* ordered HfS1.75Te0.25 (R3m, No. 160): PBEsol E_f -1.5 eV atom⁻¹
* Cr2CuO4 (Imma, No. 74): revPBE magnetic moment 0.0 μ_B/atom; vs experiment: Cr2CuO4 (tetragonally distorted normal spinel, I41/amd): saturation moment per atom = 0.071 μB (approximate value)
* InRu2Ti (P4/mmm, No. 123): PBE (remark: doubtful: it includes the strain energy of another functional's geometry) E_f -0.3 eV atom⁻¹
* Ga2AlInO6 (R3, No. 146), +3% [1-100] uniaxial strain: PBE0@PBE calculated minimum direct band gap 4.669 eV
* ZrY2O5 (Pnma, No. 62), +3% [001] uniaxial strain: PBEsol mean atomic volume 14 A^3/atom
* Mo2RbO6 (Fd-3m, No. 227): PET-OMat-S (machine-learned potential) (remark: without LO-TO splitting) top zone-centre optical mode 505 cm-1
* orthorhombic Ni4B3: PBEsol mean atomic volume 8 A^3/atom; vs experiment: volume = 8.36 Å³/atom (diffraction)
* awaruite (FeNi3): LDA (remark: doubtful) average vF 2.869 10⁵ m/s